rMS-RPBEl predicts that Pd4Se (space group P-421c) has an electronic DOS in a window of about ±0.4 eV centered on the Fermi energy of 0.515 states/eV per atom.
r²SCAN gives LaPt4In intermetallic (space group Cmmm) an electronic DOS in a window of about ±0.2 eV centered on the Fermi energy of 0.376 states/eV per atom.
SevenNet-l3i5 (machine-learned potential) predicts that Pd3Al7 (space group Im-3m) has an atomic volume of 17.1 Å^3/atom.
r²SCAN predicts that Cu2InSeS2 (space group Cc) has a calculated bandgap of 0.00 eV.
PBEsol predicts that ordered MgS0.25Se0.75 (space group P3m1) has a c33 of 70.92 GPa, a c44 of 14.28 GPa, a Hill-averaged Poisson ratio of 0.362, a longitudinal wave velocity of the polycrystalline aggregate of 4.831 km s⁻¹, a polycrystalline transverse sound velocity of 2.245 km s⁻¹ and a θD from elastic constants of 256.8 K.
r²SCAN predicts that PuIr2Si2 (plutonium iridium silicide) (space group P4/nmm) (+2.25% uniaxial strain parallel to [110]) (remark: not the ground state) has an electronic DOS in a window of about ±0.2 eV centered on the Fermi energy of 0.738 states/eV per atom, a spin polarization near the Fermi level of 35.71 %, a maximum local spin moment of 4.836 Bohr magnetons, a strain-induced change in total energy of 5.000 meV per atom and a longitudinal stress in uniaxial tension (+) or compression (−) of 3.985 GPa.
PBEsol predicts that Co2N (cobalt nitride) (space group Pbcn) has an E_f of -0.05 eV atom⁻¹.
r²SCAN predicts that M-type LuTaO4 ((001) plane strained biaxially by +1%, remaining dimensions unchanged) has a hole effective mass mh* harmonically averaged over directions of 1.811 m_0, a strain-induced change in total energy of 1.952 meV per atom and a direction-averaged in-plane stress σip (positive for tension) of 3.541 GPa.
PBEsol predicts that Co3Ni intermetallic (space group P6_3/mmc) (at a pressure of 8 GPa) has an atomic volume of 10.0 Å^3/atom.
HSE12s gives MoAg (space group R-3m) a calculated bandgap of 0.00 eV.
optB86b-vdW gives Zr6CrSb2 (zirconium chromium antimonide) (space group P-62m) an atomic volume of 21.2 Å^3/atom.
HSE12s+SOC predicts that HfO (hafnium oxide) (space group P-62m) (-2% uniaxial strain parallel to [11-20]) has a calculated min. direct gap of 0.467 eV.
rVV10 gives C14H12N2O4 (space group P-1) (remark: doubtful) a hole effective mass mh* harmonically averaged over directions of 3.985 m_0.
r²SCAN predicts that KNaMnH6 (potassium sodium manganese hydride) (space group I-4m2) has a maximum local spin moment of 2.413 Bohr magnetons.
r²SCAN predicts that Al6O (space group R-3m) has a calculated bandgap of 0.00 eV.
r2SCAN+D3(BJ) predicts that rhombohedral YOF (space group R-3m) has an atomic volume of 13.0 Å^3/atom. Measurements on it find a volume of 13.10 Å³/atom (diffraction).